Li6Sr3Ta2O11 (Pmma): calculated and measured properties

Volume: measured: 11.71 Å³/atom (298 K, diffraction) | calculated: r2SCAN meta-GGA 11.63 Å³/atom